rock-salt AlN, temperature: 300, grain: 20 by r2SCAN → κph ∥ c (300 K, BTE, r2SCAN) 75.25 W/(m·K) [measured: AlN (P63mc): thermal conductivity = 285 W/(m K) (295 K)]
HfSiO4 (space group I41/amd, No. 141), temperature: 300 by r2SCAN → κph ∥ c (300 K, BTE, r2SCAN) 22.20 W/(m·K) [measured: thermal conductivity = 11 W/(m K) (polycrystal, 295 K)]
MgSb2 (space group I4122), temperature: 300 by r2SCAN+rVV10 → κph ∥ c (300 K, BTE, r2SCAN) 4.23 W/(m·K)
SnBa4P4 (space group P-43n, No. 218), temperature: 300 by r2SCAN+rVV10 → κph ∥ c (300 K, BTE, r2SCAN) 1.55 W/(m·K)